Q: What does MACE-MPA-0 (machine-learned potential) give for LuAuSi in P6_3mc?
A: The volume is 19.0 Å3/atom.
In the lab, LuAuSi (P-6m2) shows a volume of 18.79 Å³/atom (diffraction).

Task: estimate the PBEsol result for LiTaF6 in C2/m.
Answer: G_VRH 13.04 GPa, E_VRH 28.01 GPa, Poisson's ratio (Voigt–Reuss–Hill average) 0.074, isotropic aggregate VP 2.606 km/s and transverse sound velocity vt of the polycrystalline aggregate 1.768 km/s

Task: estimate the AM05+U result for LuMn2Sb2 in P-3m1.
Answer: volume 22.1 Å3/atom

Task: estimate the GFN1-xTB (tight binding) result for InAlP2 in P3m1.
Answer: volume 23.8 Å3/atom

Task: estimate the r²SCAN result for HgMn3STe3 in Amm2 (remark: not the ground state; without LO-TO splitting).
Answer: highest Γ-point phonon frequency 282 cm^-1

Task: estimate the PBEsol result for Nb2VRh in P4/mmm (remark: without LO-TO splitting).
Answer: highest Γ-point phonon frequency 272 cm^-1

Task: estimate the SOGGA result for BaRh3Al2 in P6/mmm.
Answer: formation energy per atom -0.61 eV atom⁻¹

Q: What does PET-MAD-S 1.6 (machine-learned potential) give for MgPd5 in Cmmm?
A: The volume is 15.0 Å3/atom.

Q: What does PBEsol give for Pd2AuSn2 in C2/m?
A: The density of electronic states g(E) within roughly 0.4 eV on either side of the Fermi level is 0.304 states/eV per atom.

Q: What does r²SCAN give for RbK4F5 in C2/m?
A: The a is 12.63 Å, the lattice constant b is 3.804 Å, the c is 9.332 Å, the mass density is 2.868 g/cm3, the ⟨dNN⟩ is 2.649 Å and the lattice angle β of the conventional cell is 119.5 °.

Task: estimate the r2SCAN+D3(BJ)-ATM result for ScAlO3 in R-3.
Answer: calculated direct band gap 5.137 eV

Task: estimate the DSH result for GaNbO4 in C2/m.
Answer: calculated bandgap energy 6.41 eV